{"compound": "Nb₄CN₃", "space_group": "Pm3̄m, #221", "method": "DFT (PBEsol)", "incompressibility [GPa]": 332}
{"compound": "CsCl-type SiRu", "space_group": "Pm-3m", "system": "(110) surface, 4.1 Å film", "method": "RPBE", "remark": "doubtful: it includes the strain energy of another functional's geometry", "surface energy γ [J m-2]": 1.51}
{"compound": "TiSi", "space_group": "Cmmm, #65", "system": "(010) facet, 6.3 Å film", "method": "DFT (LDA)", "density of states N(E) averaged over approximately EF ± 0.2 eV [states/eV per atom]": 0.782}
{"compound": "α-CuInSe₂", "system": "(110) facet, 8.2 Å film", "method": "rVV10", "ionization energy [eV]": 5.12, "lab value": "CuInSe2 (I-42d): ionisation energy = 5.65 eV (single crystal, (011) face, photoelectron spectroscopy)"}
{"compound": "Sr2MgReO6", "space_group": "Fm-3m", "method": "DFT (PBEsol)", "largest single-site spin moment (m_max) [μB]": 0.052}
{"compound": "ZrAl3", "space_group": "C2/m", "system": "In substituting for Al (site 2 of 3), 1 in 24", "method": "SCAN", "density of states N(E) averaged over approximately EF ± 0.4 eV [states/eV per atom]": 0.249}
{"compound": "NbWSe₂Te₂", "space_group": "P6̄m2, #187", "method": "rev-vdW-DF2", "unit cell dimension a [angstrom]": 3.494, "c [angstrom]": 13.32}
{"compound": "MgSn2PbO4", "space_group": "I4mm", "method": "PBE+D3(BJ)", "mean atomic volume [Å³ per atom]": 18.1}
{"compound": "CeCuSb₂", "space_group": "P4/nmm, #129", "system": "(100) facet, 4.3 Å film", "method": "DFT (PBEsol)", "mean nearest-neighbour (NN) spacing [angstrom]": 2.759, "slab thickness between the outermost nuclei [angstrom]": 3.349, "shortest interatomic distance d_min [angstrom]": 2.600}
{"compound": "LiInO2", "space_group": "I41/amd", "system": "(110) surface, 4.6 Å film", "method": "TPSS", "ionization energy [eV]": 4.93}
{"compound": "TlGaSSe", "space_group": "P3m1, #156", "method": "PBEsol+D3", "remark": "doubtful: it includes the strain energy of another functional's geometry", "E_form [eV atom⁻¹]": -0.38}
{"compound": "Ba₂ZrSnO₆", "space_group": "Fm3̄m, #225", "method": "DFT (r2SCAN)", "E_form [eV atom⁻¹]": -3.10}
{"compound": "ilmenite-type ZnTiO₃", "space_group": "R3̄, #148", "system": "(112̄0) facet, 10.1 Å film", "method": "DFT (PBEsol)", "ionization energy [eV]": 7.03}
{"compound": "MoW₂S₆", "system": "neutral S-on-Mo antisite defect (S_Mo) in a sheet, 36-atom cell", "method": "hybrid DFT (HSE06)", "CBM depth below vacuum [eV]": 4.73}
{"compound": "In₆PAs₃Sb₂", "space_group": "P3m1, #156", "system": "neutral interstitial As (Asᵢ), 36-atom cell, from the pure elements", "method": "DFT (r2SCAN)", "remark": "doubtful", "defect formation enthalpy ΔHf [eV]": 0.37}
{"compound": "HfCoNiSi₂", "space_group": "I4̄m2, #119", "system": "Ga incorporated on the Si sublattice (Ga_Si), 1 in 10", "method": "DFT (PBEsol)", "energy of substitution [eV]": 1.10}